DFT results

HSE06 with spin-orbit coupling gives ZnIn2SnAs4 (I-42m) a calculated electronic band gap of 0.43 eV.

DFT (r2SCAN) predicts that Sc5MgAl4 (P4/mmm) has a formation energy of -0.39 eV/atom.

r²SCAN+rVV10 predicts that AlVO3 (R3c) has a calculated electronic band gap of 0.65 eV.

DFT (r2SCAN) gives the (131) surface plane of YCu2Sb2 (Cmcm) (remark: perhaps lowered by a distortion) a surface energy per unit area of 0.78 J/m2.

hybrid DFT (HSE06) predicts that CaFe2O4-type BaLa2O4 has a magnetic moment per atom of 0.00 μ_B/atom.

hybrid DFT (HSE06) gives CaF2 (Fm-3m) a calculated min. direct gap of 9.62 eV, a mass per unit volume of 3.17 g/cm3 and an E_compound − E_competing phases of -1390 meV/atom. Experiment gives it a smallest direct gap of 12.1 eV (far-UV reflectance) and a density of 3.2 g/cm³ (fluorite, specific gravity).

DFT (r2SCAN) gives Y3ZnN (Pm-3m) a mass per unit volume of 5.31 g/cm3, an E_compound − E_competing phases of 54 meV/atom, a cohesion energy of 4.65 eV/atom and a DOS at E_F of 0.47 per eV per atom.

the study of doping limits (r²SCAN, against HSE06's band edges) gives ordered Mg0.5Cd0.5SiP2 (I-4) an n-type doping limit (E_CBM − E_F) of -0.207 eV and a Fermi-level limit for hole doping, measured upward from the top of the valence band of 0.25 eV.